Computed values

Task: estimate the GGA-PBEsol result for α-BeSO4 (-2% uniaxial strain along [110]).
Answer: volume per atom 11.7 A^3/atom
Measurements on unstrained BeSO4 (I-4) find a volume of 11.59 Å³/atom (diffraction).

Task: estimate the GGA-PBEsol result for GaInAu4 (No. 5) (on the lattice of Au4InSn).
Answer: average distance from each atom to its closest neighbor 2.707 Å and average distance from the Ga site to its 12 nearest neighbors 3.048 Å

Q: What does HSE06@PBE give for NbYO4 (No. 65) (at 1.5 GPa)?
A: The theoretical minimum direct band gap is 4.496 eV.
When NbYO4 (C2/c) at ambient pressure is measured, the band gap is 4.4 eV (transmittance).

Q: What does MACE-MPA-0 (machine-learned potential) give for GeZr2TiO8 (No. 12)?
A: The formation energy per atom is -2.92 eV per atom.

Q: What does GGA-PBEsol give for gamma′-Co3Ta?
A: The bulk elastic modulus is 273 GPa.

Task: estimate the PBE+D3(BJ) result for MoWS3Te (No. 156) (-4.5% biaxial strain in the (0001) plane).
Answer: theoretical E_gap 0.37 eV

Q: What does GGA-PBE give for NbWHf2O8 (Immm) (remark: doubtful: it includes the strain energy of another functional's geometry)?
A: The formation energy per atom is -2.68 eV per atom.

Q: What does GGA-PBEsol give for Sc4N3F3 (No. 5)?
A: The harmonic mean of the directional hole effective masses is 2.493 mₑ.

Q: What does GGA-PBE give for cubic MoO3?
A: The Fermi-level density of states is 0.182 states/eV per atom and the avg. Fermi velocity vF is 1.935 10⁵ m/s.

Q: What does DFT-LDA give for Cu2FeSnS4 (I-42m) (+1.5% uniaxial strain along [110])?
A: The volume per atom is 18.8 A^3/atom.
As measured, unstrained Cu2FeSnS4 (I-42m) has a volume of 19.91 Å³/atom (diffraction).

Q: What does SevenNet-l3i5 (machine-learned potential) give for SrMg2N2 (P4mm)?
A: The C44 is 1.96 GPa and the Poisson's ratio (Voigt–Reuss–Hill average) is 0.366.

Q: What does PET-MAD-S 1.6 (machine-learned potential) give for ZnRuP2 (R3m)?
A: The Hill-averaged shear modulus GH is 6.62 GPa, the VRH Young's modulus is 19.43 GPa, the C11 is 124.4 GPa, the C12 is 107.4 GPa, the C13 is 76.60 GPa and the C33 is 115.1 GPa.

Task: estimate the PBE+D2 result for Si7C4Ge3 (R3m) (at 1.5 GPa).
Answer: theoretical E_gap 0.00 eV

Q: What does PET-MAD-S 1.6 (machine-learned potential) give for TiTaCN (No. 123) (+1.8% shear strain between [001] and [100])?
A: The ΔE vs. the undeformed cell is 1.386 meV atom⁻¹ and the shear stress is 2.402 GPa.

Q: What does GGA-PBEsol give for InAg2Mg (No. 225) (remark: without LO-TO splitting)?
A: The maximum zone-center phonon frequency (no LO-TO splitting) is 207 cm^-1.

Q: What does GGA-PBEsol give for Co6HfGe4Si2 (No. 187) (+2% biaxial strain in the (11-20) plane, other dimensions held)?
A: The electronic DOS in a window of about ±0.4 eV centered on the Fermi energy is 0.730 states/eV per atom, the ΔE vs. the undeformed cell is 15.12 meV atom⁻¹ and the avg. in-plane stress (+ = tension) is 9.428 GPa.